DFT results

formula, symmetry, system, theory, remark, result, experiment
Na6ZnGa2, R-3m, -, DFT-LDA, -, volume 24 Å^3/atom, -
AsBrCu2, P3m1, -, optB88-vdW, -, density of states within about 0.4 eV of the Fermi energy 0.424 states/eV per atom, -
MgO8Sb2Si, Amm2, -, TPSS, -, average electron effective mass 0.31 mₑ, -
O3PdSr2, Immm, -, HSE06@PBE, -, calculated min. direct gap 2.299 eV, -
Al4N3As, P3m1, -, r²SCAN+D3(BJ), -, average nearest-neighbour interatomic distance 2.002 Å; a-axis length 3.111 Å; mean distance between the As site and its first-shell neighbors 2.690 Å, -
sulvanite-type Cu3S4Ta, -, -, PET-OMAD-S (machine-learned potential), -, isotropic shear modulus μ (Hill approximation) 24.51 GPa; polycrystalline Young's modulus (Hill) 61.52 GPa; C11 93.21 GPa; C12 16.13 GPa; C44 17.96 GPa; Poisson's ratio (Voigt–Reuss–Hill average) 0.255, -
ordered Hf0.5Zr0.5N, P4/mmm, -, GGA-PBE, doubtful: it includes the strain energy of another functional's geometry, E_form -1.7 eV per atom, -
cubic NaO3Ta, Pm-3m, -, r²SCAN, -, volume 12 Å^3/atom, volume 12.15 Å³/atom (diffraction)
TaP, I41md, "-2.4% uniaxial strain along [100], other dimensions held", r²SCAN, -, lowest Γ-point phonon frequency excluding acoustic modes (imaginary reported as negative) 144.7 1/cm, -
B3Ga2InN6, P3m1, -, GGA-PBE, -, calculated min. direct gap 0.535 eV, -
LiBiNF, R3m, -, PBE+D3(BJ), -, E_form -1.0 eV per atom, -
Be3S3SeZn, R3m, -, PBE+D3, -, volume 16 Å^3/atom, -
ClO8Pb2Se2V, P21, at 2 gigapascals, r²SCAN, -, volume 15 Å^3/atom, "ClO8Pb2Se2V (P21) at ambient pressure: volume 15.75 Å³/atom (293 K, diffraction)"
Gd2CuGa3, P63/mmc, -, PBE+U, -, a-axis length 5.599 Å; unit-cell parameter c 8.634 Å, -
Cl6NbZr, Fm-3m, -, RPBE, -, E_form -1.5 eV per atom, -
ordered In0.5Al0.5P, P3m1, "ε_[1-100] = +3%, uniaxial", GGA-PBEsol, -, calculated band gap Eg 0.8 eV, "In0.5Al0.5P (zincblende random alloy, F-43m): smallest direct gap 2.6 eV (film, low-temperature optical absorption)"